Calculated properties

Hf2ZrSnO8 (space group I-42m)
functional: revPBE
reciprocal of the direction-averaged inverse hole effective mass: 1.574 m_0

rhombohedral ordered Zn0.5Cd0.5Ge0.5Si0.5O3 (space group R3)
functional: DFT-PBEsol
static k value: 14

tetragonal Al-Ir compound Al2Ir (space group P4/mmm), neutral H_i defect, 24-atom supercell
functional: DFT-PBE
DOS near EF (about ±0.4 eV): 0.279 states/eV per atom

trigonal iridium palladium germanide IrPdGe (space group P31m), As_Ge defect (next to 3 Ir and 6 Pd), 1 in every 9 substituted
functional: DFT-PBE
lattice constant a: 6.469 Å
lattice parameter c: 3.842 Å
average distance from the impurity site to the 9 nearest atoms: 2.670 Å
ΔV_atom/V_atom: 0.129 %

monoclinic ordered Hf0.25Zr0.5Ti0.25Si (space group Pm), neutral Va_Hf defect, 32-atom supercell
functional: DFT (r2SCAN)
average outward breathing displacement of the defect's nearest neighbours: -0.049 Å
maximum atomic displacement in the host lattice: 0.079 Å

orthorhombic niobium tungsten molybdenum sulfide NbW2MoS8 (space group Pmm2)
functional: r²SCAN+D3(BJ)
lattice constant a: 3.213 Å
cell length b: 12.23 Å
lattice parameter c: 5.570 Å

hexagonal silicon carbide (space group P6_3/mmc)
functional: PET-OMat-S (machine-learned potential)
mean atomic volume: 8 Å3/atom
expt.: SiC (51-layer polytype, R3m): volume = 10.34 Å³/atom (diffraction)

CaGaGeH (space group P3m1), (11-20) surface, 4.2 Å film
functional: PET-OMat-S (machine-learned potential)
γ_surf: 0.7 J/m²